crystal	symmetry	system	functional	remark	result	expt.
AgBF4	Cmcm	-	LDA	-	computed energy band gap 2.80 eV	-
Fe2Co3Ni3	R-3m	-	EAM (force field)	without LO-TO splitting	highest-frequency Γ mode without LO–TO splitting 281 1/cm	-
NbLiO3	Amm2	-	PBEsol	-	atomic volume 12.3 Å^3/atom	NbLiO3 (R3c): volume 10.62 Å³/atom (300 K, diffraction)
PbGe	P63mc	on the lattice of SnGe	SevenNet-l3i5 (machine-learned potential)	-	Voigt–Reuss–Hill shear modulus 5.20 GPa; VRH-averaged elastic modulus E 15.34 GPa; elastic stiffness c11 102.5 GPa; elastic stiffness c12 92.82 GPa; elastic stiffness c13 97.32 GPa; elastic stiffness c33 111.9 GPa	-
ordered ZrS1.25Se0.75	-	two-dimensional (2D) nanosheet, +3.2% biaxial strain in its plane	RPBE	-	CBM depth below vacuum 5.05 eV	-
ordered W0.75Mo0.25O3	P4mm	+1.6% biaxial strain in the (001) plane	PBE	-	atomic volume 14.6 Å^3/atom	-
CdCl2	-	two-dimensional (2D) nanosheet, +1% biaxial strain in its plane	r²SCAN	-	computed smallest direct gap 4.638 eV	-
AlBN2	P3m1	-	PBE	-	computed smallest direct gap 5.033 eV	-
cubic SrTiO3	Pm-3m	-0.8% biaxial strain in the (001) plane	LDA	without LO-TO splitting	highest-frequency Γ mode without LO–TO splitting 582 1/cm	unstrained SrTiO3 (cubic perovskite, Pm-3m): highest zone-centre phonon 546 cm⁻¹ (earlier experimental reports)
TaTiSiGe	Pmm2	+2% uniaxial strain along [010]	PET-OMat-S (machine-learned potential)	-	ΔE vs. the undeformed cell 0.884 meV per atom; stress along the uniaxial loading direction (positive for tension) 0.797 GPa	-
Al4RhCo3	Im-3m	-	PBE	without LO-TO splitting	highest-frequency Γ mode without LO–TO splitting 393 1/cm	-
FeSrCO2	P4/mmm	-	PBEsol	-	enthalpy of formation -0.82 eV per atom	-
Al3PN2	Cmc21	-4.5% uniaxial strain along [001]	CHGNet 0.3.0 (machine-learned potential)	-	ΔE vs. the undeformed cell 8.772 meV per atom; stress along the uniaxial loading direction (positive for tension) -4.403 GPa	-
Zn3HgS3Se	P3m1	-	WC	-	electron effective mass m* 0.11 m₀	-
MnO2	P42nm	+0.5% uniaxial strain along [110]	r²SCAN	-	hole conductivity effective mass (directional harmonic mean) 1.741 m₀; max. atomic spin moment ms 2.388 Bohr magnetons; ΔE vs. the undeformed cell 0.329 meV per atom; stress along the uniaxial loading direction (positive for tension) 2.304 GPa	unstrained MnO2 (rutile, P42/mnm): ordered moment 2.34 μB (for Mn, neutron scattering)
Be3PBi	Pmm2	-	PBE	-	cell parameter a 3.664 angstrom; lattice constant b 3.859 angstrom; length of lattice vector c 5.826 angstrom; volumetric mass density 5.382 g/cm^3; mean distance to the closest neighbouring atom 2.285 angstrom	-
Tl2SiF6	Fm-3m	-1% biaxial strain in the (111) plane	PBEsol	-	min. optical phonon freq. at Γ (imag. as negative) 43.39 1/cm; ⟨ε∞⟩ 2.667; long-wavelength index of refraction (isotropic average) 1.633; signed birefringence (nε − nω) -0.002	unstrained Tl2SiF6 (Fm-3m): refractive index 1.546 (powder, at 589 nm, grain immersion in white light)
Sn2ZnPt	P-3m1	-	PBEsol	-	near-Fermi-level density of states (DOS, window half-width ≈ 0.2 eV) 0.410 states/eV per atom; average band velocity magnitude at EF 8.532 10⁵ m/s	-
CdLi2SiS4	I-4	-2% uniaxial strain along [001]	PBE	-	mean strain normal to the load axis 0.839 %	-
PtRu3	Pmm2	-	PBEsol	-	atomic volume 13.7 Å^3/atom	-
Nb2CSi	R-3m	-	PBE	-	enthalpy of formation -0.45 eV per atom	-
ordered Ge0.25Si0.75O2	C2/m	+1% biaxial strain in the (001) plane	PBEsol	-	atomic volume 8.3 Å^3/atom	-
AlGa2InO6	R3	+3% uniaxial strain along [1-100]	PBEsol	-	ΔE vs. the undeformed cell 6.755 meV per atom; stress along the uniaxial loading direction (positive for tension) 7.155 GPa	-
hexagonal Ge2Bi2Te5	-	-1% biaxial strain in the (0001) plane	LDA	-	computed energy band gap 0.28 eV	-
Sn4Ge3	C2/m	-	PBE	-	atomic volume 25.5 Å^3/atom	-
Fe3SO6	R3	-	LDA	-	near-Fermi-level density of states (DOS, window half-width ≈ 0.2 eV) 0.701 states/eV per atom; spin polarisation of the electronic states near the Fermi level -72.38 %; max. atomic spin moment ms 3.435 Bohr magnetons	-
A15 SnZr3	-	-	r²SCAN	-	near-Fermi-level density of states (DOS, window half-width ≈ 0.2 eV) 1.278 states/eV per atom	-
HfCaO2	R3m	-	MACE-MPA-0 (machine-learned potential)	-	compression modulus 71 GPa	-
PbO	-	two-dimensional (2D) nanosheet, +0.5% biaxial strain in its plane	PBE	-	VBM depth below vacuum 4.56 eV	-
CuCoTe4	P21/c	-	PBEsol	-	near-Fermi-level density of states (DOS, window half-width ≈ 0.4 eV) 0.422 states/eV per atom	-
MgZn2Te3	P3m1	-	rSCAN	-	hole conductivity effective mass (directional harmonic mean) 0.284 m₀	-
TiZrPb2O6	Amm2	-	r²SCAN	-	cell parameter a 7.974 angstrom; lattice constant b 5.803 angstrom; length of lattice vector c 5.969 angstrom; volumetric mass density 7.810 g/cm^3; mean distance to the closest neighbouring atom 2.017 angstrom	-